Simulation summary

| crystal | symmetry | system | lab value | method | volume [Å3/atom] |
|---|---|---|---|---|---|
| Ca$_2$NiH$_4$ | Cmmm | - | - | DFT (PBEsol) | 11.9 |
| beryllium selenate | I$\bar{4}$ | - | - | LAK | 12.9 |
| HfVSiGe | Pmm2 | - | - | PET-OMat-S (machine-learned potential) | 16.2 |
| SnSSe | C2 | - | - | DFT (r2SCAN) | 25.4 |
| Mg$_6$CdZnO$_8$ | P4/mmm | - | - | DFT (PBEsol) | 10.0 |
| Cs3RbF4 | Cmmm | -0.75% uniaxial strain along [100] | - | DFT (PBE) | 27.4 |
| AlGa$_3$P$_3$N | R3m | - | - | PET-OMAD-S (machine-learned potential) | 17.6 |
| ZrO2 | P42/nmc | - | volume = 11.16 Å³/atom (diffraction) | DFT (PBE) | 11.6 |